Computed values

PET-MAD-S 1.6 (machine-learned potential) run on Ba2SrWO6 (space group #12) finished: volume per atom = 15.8 Å³/atom
r²SCAN run on BaSrLaTaO6 (space group #8), -3% uniaxial strain along [001] finished: volume per atom = 15.6 Å³/atom
r2SCAN+D3(BJ) run on C10H6Tl2F4N4 (space group #12) finished: volume per atom = 12.2 Å³/atom
SevenNet-l3i5 (machine-learned potential) run on MnFe15 (space group Pm-3m) finished: volume per atom = 11.5 Å³/atom
GGA-PBEsol run on NbIr (space group #123), -2.4% biaxial strain in the (100) plane finished: volume per atom = 15.1 Å³/atom; vs experiment: unstrained NbIr (P4/mmm): volume 15.66 Å³/atom (diffraction)
GGA-PBEsol run on Ni5AgIn9 (space group P31m), +2% biaxial strain in the (0001) plane finished: volume per atom = 18.5 Å³/atom
revTPSS run on GaBAs2 (space group #160) finished: volume per atom = 18.1 Å³/atom
GGA-PBEsol run on PbSn2Se3 (space group #164) finished: volume per atom = 27.0 Å³/atom
GGA-PBEsol run on Mg2Cd3Se4Te (space group #44) finished: volume per atom = 28.6 Å³/atom
HSE06+D3 run on Bi3SbS2Te4 (space group R3m), -2.4% biaxial strain in the (0001) plane finished: volume per atom = 30.2 Å³/atom
MACE-MPA-0 (machine-learned potential) run on YScAl4N6 (space group #6) finished: volume per atom = 10.9 Å³/atom
PET-OMat-S (machine-learned potential) run on Ti3Co5Al4 (space group #25), +4.5% biaxial strain in the (010) plane finished: volume per atom = 13.7 Å³/atom